Computed values

Task: estimate the GGA-PBE result for HfSiN2O [Cm, No. 8].
Answer: D_calc 5.736 g/cm3, average nearest-neighbor distance 1.783 Å, a 5.536 Å, unit-cell edge length b 9.875 Å, c 5.386 Å and cell angle beta (conventional cell) 99.73 degrees

Task: estimate the r²SCAN result for ZrTl [P4/nmm, No. 129].
Answer: D_calc 10.31 g/cm3, average nearest-neighbor distance 3.035 Å, a 3.929 Å, c 6.170 Å and mean distance between the thallium site and the 14 closest atoms 3.386 Å

Task: estimate the GGA-PBE result for NiAs-type vanadium phosphide.
Answer: D_calc 5.094 g/cm3, average nearest-neighbor distance 2.395 Å, a 3.137 Å, c 6.267 Å and mean distance between the phosphorus site and the 6 closest atoms 2.395 Å
In experiments on it, the density is 5 g/cm³ (specific gravity) and a = 3.18, c = 6.22 Å (powder X-ray diffraction).

Task: estimate the GGA-PBE result for AuAlS2 [P63/mmc, No. 194].
Answer: D_calc 6.030 g/cm3, average nearest-neighbor distance 2.340 Å, a 3.575 Å, c 14.33 Å and mean distance between the sulfur site and the 4 closest atoms 2.396 Å

Task: estimate the GGA-PBE result for MgSn3O4 [Cm, No. 8].
Answer: D_calc 5.072 g/cm3, average nearest-neighbor distance 2.066 Å, a 14.12 Å, unit-cell edge length b 3.321 Å, c 7.090 Å and cell angle beta (conventional cell) 118.9 degrees

Q: What does PBE+D3(BJ) give for ordered In0.5Ga0.5O [P-6m2, No. 187]?
A: The D_calc is 5.909 g/cm3, the average nearest-neighbor distance is 2.045 Å, the a is 3.280 Å, the c is 13.06 Å and the mean distance between the oxygen site and the 3 closest atoms is 2.045 Å.

Q: What does GGA-PBEsol give for Lu2Sc2Si3 [P-6m2, No. 187]?
A: The D_calc is 5.085 g/cm3, the average nearest-neighbor distance is 2.615 Å, the a is 4.474 Å, the c is 9.875 Å and the mean distance between the lutetium site and the 4 closest atoms is 2.757 Å.

Task: estimate the GGA-PBEsol result for NaLiTa2O6 [Fm-3m, No. 225].
Answer: D_calc 6.618 g/cm3, average nearest-neighbor distance 2.134 Å, a 7.881 Å and mean distance between the sodium site and the 12 closest atoms 2.787 Å

Task: estimate the DFT-LDA result for Ag2YInS4 [I-4, No. 82].
Answer: D_calc 4.743 g/cm3, average nearest-neighbor distance 2.474 Å, a 5.686 Å, c 11.86 Å and mean distance between the sulfur site and the 4 closest atoms 2.499 Å

Task: estimate the GGA-PBEsol result for sodium chromite [C2/m, No. 12].
Answer: D_calc 4.444 g/cm3, average nearest-neighbor distance 2.084 Å, a 5.045 Å, unit-cell edge length b 2.981 Å, c 5.593 Å and cell angle beta (conventional cell) 108.1 degrees

Q: What does GGA-PBEsol give for BaSrZrSnO6 [F-43m] (+2.4% biaxial strain in the (001) plane)?
A: The D_calc is 6.067 g/cm3, the average nearest-neighbor distance is 2.243 Å, the shortest O–X distance (X in the first shell) is 2.026 Å, the first-shell O bond distance (max.) is 2.115 Å and the strain perpendicular to the (001) plane is -1.253 %.

Q: What does r²SCAN give for LaLuTi2O6 [I-42m, No. 121]?
A: The D_calc is 7.200 g/cm3, the average nearest-neighbor distance is 2.073 Å, the a is 5.434 Å, the c is 7.899 Å and the mean distance between the titanium site and the 6 closest atoms is 1.991 Å.

Q: What does GGA-PBEsol give for NaCl-type lanthanum phosphide?
A: The D_calc is 5.280 g/cm3, the average nearest-neighbor distance is 2.989 Å, the a is 5.979 Å and the mean distance between the phosphorus site and the 6 closest atoms is 2.989 Å.
Measurements on LaP (Fm-3m) find a density of 5.22 g/cm³ and a = 6.013 Å (NaCl type).

Task: estimate the GGA-PBE result for antiperovskite Mn3GaC [Pm-3m] (spins alternating (111) planes).
Answer: D_calc 7.278 g/cm3 and average nearest-neighbor distance 2.065 Å

Task: estimate the r²SCAN result for B11 ZrAg [P4/nmm, No. 129].
Answer: D_calc 8.261 g/cm3, average nearest-neighbor distance 2.908 Å, a 3.480 Å, c 6.609 Å and mean distance between the zirconium site and the 12 closest atoms 3.145 Å
In experiments on ZrAg (P4/nmm), a = 3.468, c = 6.603 Å (diffraction).

Task: estimate the GGA-PBE result for KLaZrTiO6 [P2/m, No. 10].
Answer: D_calc 5.163 g/cm3, average nearest-neighbor distance 2.135 Å, a 5.620 Å, unit-cell edge length b 4.067 Å, c 5.812 Å and cell angle beta (conventional cell) 90.42 degrees

Q: What does DFT-LDA give for HfAg3C [Pm-3m, No. 221]?
A: The D_calc is 11.11 g/cm3, the average nearest-neighbor distance is 2.302 Å, the a is 4.252 Å and the mean distance between the hafnium site and the 12 closest atoms is 3.006 Å.

Task: estimate the GGA-PBE result for ordered In0.75Al0.25As [Amm2, No. 38].
Answer: D_calc 4.976 g/cm3, average nearest-neighbor distance 2.581 Å, a 4.291 Å, unit-cell edge length b 8.592 Å, c 12.15 Å and mean distance between the arsenic site and the 4 closest atoms 2.631 Å

Q: What does r²SCAN give for Cs3TaO8 [I-42m, No. 121]?
A: The D_calc is 5.117 g/cm3, the average nearest-neighbor distance is 1.918 Å, the a is 7.442 Å, the c is 8.291 Å and the mean distance between the Cs site and its first-shell neighbors is 3.221 Å.
When it is measured, a = 7.38, c = 8.36 Å (K3CrO8 type).

Task: estimate the GGA-PBEsol result for CoNi6Al [P4/mmm, No. 123].
Answer: D_calc 8.530 g/cm3, average nearest-neighbor distance 2.447 Å, a 3.489 Å, c 7.004 Å and mean distance between the cobalt site and the 12 closest atoms 2.449 Å

Task: estimate the GGA-PBE result for Cu6RuPdN2 [P4/mmm, No. 123].
Answer: D_calc 8.732 g/cm3, average nearest-neighbor distance 2.103 Å, a 3.888 Å, c 7.761 Å and mean distance between the copper site and the 2 closest atoms 1.943 Å

Q: What does r²SCAN give for BaHfO2S [P4/mmm, No. 123]?
A: The D_calc is 7.029 g/cm3, the average nearest-neighbor distance is 2.366 Å, the a is 4.216 Å, the c is 5.050 Å and the mean distance between the barium site and the 12 closest atoms is 3.186 Å.

Q: What does GGA-PBE give for Cd2SiO4 [I4/mmm]?
A: The D_calc is 6.921 g/cm3, the average nearest-neighbor distance is 1.954 Å, the a is 3.559 Å, the c is 12.01 Å and the mean distance between the Cd site and its first-shell neighbors is 2.306 Å.

Task: estimate the GGA-PBEsol result for RuWNiAl [F-43m, No. 216].
Answer: D_calc 11.64 g/cm3, average nearest-neighbor distance 2.580 Å, a 5.958 Å and mean distance between the tungsten site and the 8 closest atoms 2.580 Å

Q: What does GGA-PBEsol give for PdZn3 [P-6m2]?
A: The D_calc is 8.872 g/cm3, the average nearest-neighbor distance is 2.623 Å, the a is 2.795 Å, the c is 8.373 Å and the mean distance between the zinc site and the 12 closest atoms is 2.725 Å.

Q: What does PBE+D3(BJ) give for ReWS3Se [P3m1, No. 156]?
A: The D_calc is 8.540 g/cm3, the average nearest-neighbor distance is 2.421 Å, the a is 3.137 Å, the c is 12.44 Å and the mean distance between the rhenium site and the 6 closest atoms is 2.475 Å.

Task: estimate the GGA-PBEsol result for copper thiophosphate [Pm, No. 6].
Answer: D_calc 4.225 g/cm3 and average nearest-neighbor distance 2.175 Å

Task: estimate the GGA-PBE result for CaSc2HfO6 [R32].
Answer: D_calc 5.343 g/cm3, average nearest-neighbor distance 2.038 Å, a 5.614 Å, c 13.82 Å and mean distance between the hafnium site and the 3 closest atoms 1.982 Å

Task: estimate the GGA-PBEsol result for HfZrPd2Al2 [P-62m, No. 189].
Answer: D_calc 8.617 g/cm3, average nearest-neighbor distance 2.664 Å, a 7.152 Å, c 7.001 Å and mean distance between the Pd site and its first-shell neighbors 2.709 Å

Q: What does GGA-PBE give for ordered InSb0.5As0.5 [P-4m2, No. 115] (remark: doubtful)?
A: The D_calc is 5.362 g/cm3.

Q: What does GGA-PBEsol give for YGaAl2N4 [P-42m, No. 111]?
A: The D_calc is 4.505 g/cm3, the average nearest-neighbor distance is 1.970 Å, the a is 4.601 Å, the c is 4.678 Å and the mean distance between the yttrium site and the 4 closest atoms is 2.172 Å.

Task: estimate the GGA-PBE result for WPdGe [P-62m, No. 189].
Answer: D_calc 13.03 g/cm3, average nearest-neighbor distance 2.498 Å, a 6.327 Å, c 4.004 Å and mean distance between the tungsten site and the 11 closest atoms 2.878 Å